Simulation summary

monoclinic Cs2AgF8 (cesium silver fluoride) (C2/m, no. 12) / r²SCAN / 5p orbital population per Cs atom (occupied states): 6.0 / occupied Cs 5p band center relative to the valence band maximum: -4.97 eV / 4d orbital population per Ag atom (occupied states): 8.4 / occupied Ag 4d band center relative to the valence band maximum: -6.20 eV / 2p orbital population per F atom (occupied states): 5.5 / occupied F 2p band center relative to the valence band maximum: -2.34 eV
rhombohedral TlInAt2 (R-3m, no. 166) / r2SCAN+rVV10 / in-plane (ab) electron effective mass: 0.24 m0 / c-axis electron effective mass: 0.25 m0
rhombohedral intermetallic YScZn17 (R3m, no. 160) / r²SCAN / imaginary dielectric function ε2 (interband only) at 3 eV: 24 / imaginary dielectric function ε2 (interband only) at 5 eV: 5.1
orthorhombic Sr4FeIrO8 (strontium iron iridium oxide) (Cmmm, no. 65) / r2SCAN+U / ħω_p: 1.08 eV / root-mean-square Fermi velocity: 1.14 ×10⁵ m/s / product of resistivity and mean free path: 66.2 ×10⁻¹⁶ Ω m² / minimum plasma frequency: 0.72 eV / ωp,max: 1.24 eV / product of resistivity and electron mean free path along the most favourable axis: 56.5 ×10⁻¹⁶ Ω m²
cubic intermetallic V6AuSn (Pm-3, no. 200) / r²SCAN / bandgap calculated with spin–orbit coupling (SOC): 0.00 eV
Zr2AuGa (P4/mmm) / r²SCAN / width of the energy range where the principal components of Re ε differ in sign: 0.00 eV / average imaginary part of the interband relative permittivity (800–2500 nm): 30
trigonal Fr3P2Cl9 (P-3m1, no. 164) / r2SCAN+rVV10 / nearest-neighbour bond length d(P–Cl): 2.22 Å / nearest-neighbour bond length d(Fr–Cl): 3.52 Å
tetragonal FeGe (iron germanide) (I4/mmm, no. 139) / r²SCAN / saturation magnetisation μ_0M_s: 0.96 T / electron spin polarisation at εF: -34 %; vs measured: FeGe (cubic B20, P213): saturation moment per atom 0.5 μB